## InGaS2, sheet, on the lattice of InGaSe2
r²SCAN results
remark: doubtful
ionization potential: 6.41 eV

## NiAg2GeO4 (space group Pmm2, orthorhombic), -2% biaxial strain in the (001) plane
PET-OMat-S (machine-learned potential) results
remark: doubtful: it relaxed to a cell whose proportions differ from the given one's by over 8%
energy relative to the unstrained cell: 6.850 meV/atom
mean in-plane stress, positive in tension: -4.662 GPa

## Ni2PtCoSi4 (space group Pm, monoclinic), -2% biaxial strain in the (001) plane
SevenNet-l3i5 (machine-learned potential) results
energy relative to the unstrained cell: 6.468 meV/atom
mean in-plane stress, positive in tension: -4.144 GPa

## ZnPbSe2 (space group P-6m2, hexagonal)
GGA-PBEsol results
remark: doubtful: it includes the strain energy of another functional's geometry
formation energy: -0.35 eV/atom

## HfSi2N4 (space group Pm, monoclinic)
GFN1-xTB (tight binding) results
volume: 12.6 Å³/atom

## ordered Sn0.6Ge0.1Si0.3 (space group Cm, monoclinic)
GFN1-xTB (tight binding) results
volume: 28.5 Å³/atom

## ordered Sn0.625Si0.375 (space group P3m1, trigonal), at 2 GPa
GGA-PBE results
density of states within about 0.2 eV of the Fermi level: 0.170 states/eV per atom

## Zn2HgCdSe4 (space group P3m1, trigonal), +1% biaxial strain in the (0001) plane
PBE0 results
computed smallest direct gap: 1.547 eV

## ordered Hf0.5Ti0.5O2 (space group I-4m2, tetragonal), +3% uniaxial strain along [001], other dimensions held
GGA-PBEsol results
computed band gap: 2.31 eV
lab value: Hf0.5Ti0.5O2 (orthorhombic, Pbcn): optical gap 3.42 eV (film, as deposited, indirect allowed transition, XPS Hf:Ti 0.48:0.52, optical absorption)

## Ga3P2As (space group P-4m2, tetragonal), +2.25% uniaxial strain along [100]
PBE0@PBE results
computed band gap: 2.47 eV

## AlTa (space group Cmmm, orthorhombic)
GGA-PBE results
volume: 16.8 Å³/atom

## NaI (space group Cmmm, orthorhombic)
PET-OMAD-S (machine-learned potential) results
remark: doubtful: it includes the strain energy of another functional's geometry
formation energy: -1.26 eV/atom
lab value: NaI (Fm-3m): formation enthalpy -288 kJ/mol (298 K)

## ZnCdSi (space group P-6m2, hexagonal)
GGA-PBEsol results
density of states within about 0.2 eV of the Fermi level: 0.399 states/eV per atom

## MoTi4C5 (space group R-3m, rhombohedral)
rev-vdW-DF2 results
remark: doubtful: it includes the strain energy of another functional's geometry
formation energy: -0.82 eV/atom

## Mg2Zn3O5 (space group Cm), -1% biaxial strain in the (001) plane
r²SCAN results
volume: 11.7 Å³/atom

## Gd3WB7 (space group Cmcm)
PBE+U results
volume: 12.3 Å³/atom

## BiTaP2O10 (space group Pm, monoclinic)
GGA-PBEsol results
remark: doubtful
density of states within about 0.4 eV of the Fermi level: 0.378 states/eV per atom

## CsTlBr2 (space group P-3m1)
GGA-PBE results
hole mass (harmonic mean over directions): 1.657 m_e
shear modulus (Hill average): 5.39 GPa
Young's modulus (Hill average): 14.20 GPa
elastic constant C11: 17.65 GPa
elastic constant C12: 10.13 GPa

## MoTiS3Se (space group P3m1, trigonal)
PBE+D3(BJ) results
volume: 18.4 Å³/atom

## Cs2HfI6 (space group Fm-3m)
r²SCAN results
remark: without LO-TO splitting
highest zone-center phonon: 150 cm-1

## InNaF4 (space group R-3m, rhombohedral)
GGA-PBE results
elastic constant C13: 30.05 GPa
elastic constant C33: 70.07 GPa
elastic constant C44: 24.20 GPa
Poisson's ratio (Hill average): 0.322
longitudinal speed of sound in a polycrystal: 4.422 km/s
transverse speed of sound in a polycrystal: 2.267 km/s

## rock-salt LiF, at 10 GPa
r²SCAN results
melting point: 1936 K
lab value: LiF (Fm-3m) at ambient pressure: melting point 1121 K (CRC Handbook value)

## GeSi2O6 (space group C222), -1.5% biaxial strain in the (001) plane, other dimensions held
PET-MAD-S 1.6 (machine-learned potential) results
energy relative to the unstrained cell: 5.219 meV/atom
mean in-plane stress, positive in tension: -3.904 GPa

## zinc-blende GaAs, +1.6% uniaxial strain along [110]
GGA-PBE results
volume: 23.9 Å³/atom
lab value: unstrained GaAs (F-43m): volume 22.59 Å³/atom (diffraction)

## MgGeN2 (space group R3m, rhombohedral)
GGA-PBE results
lowest optical phonon at the zone centre (negative if imaginary): 154.0 cm⁻¹

## TiCrC2 (space group P4/mmm), on the lattice of TiNbC2
DFT-LDA results
density of states within about 0.2 eV of the Fermi level: 0.845 states/eV per atom
mean Fermi velocity: 2.251 10⁵ m/s
spin polarisation near the Fermi level: 51.64 %
largest spin moment on one atom: 1.401 μB

## IrTiSr2S6 (space group I4/m, tetragonal)
GGA-PBE results
density: 4.828 g/cm³
mean distance to the nearest neighbour: 2.513 Å
lattice constant a: 6.291 Å
lattice constant c: 10.56 Å
mean distance from the Ir site to its 6 nearest neighbours: 2.409 Å

## SnCSi14 (space group P-42m)
PBE0 results
computed smallest direct gap: 1.378 eV

## W3NbSe8 (space group Pmm2, orthorhombic)
GFN1-xTB (tight binding) results
volume: 18.5 Å³/atom

## Co2HfGa2 (space group I4/mmm)
GGA-PBEsol results
density of states within about 0.2 eV of the Fermi level: 0.529 states/eV per atom

## GeHfO4 (space group P21, monoclinic)
GGA-PBE results
volume: 21.9 Å³/atom
lab value: GeHfO4 (I41/a): volume 10.34 Å³/atom (diffraction)

## Pd3PtSiGe3 (space group Pm, monoclinic), +2% biaxial strain in the (001) plane
GGA-PBE results
density of states within about 0.2 eV of the Fermi level: 0.265 states/eV per atom
energy relative to the unstrained cell: 7.040 meV/atom
mean in-plane stress, positive in tension: 3.297 GPa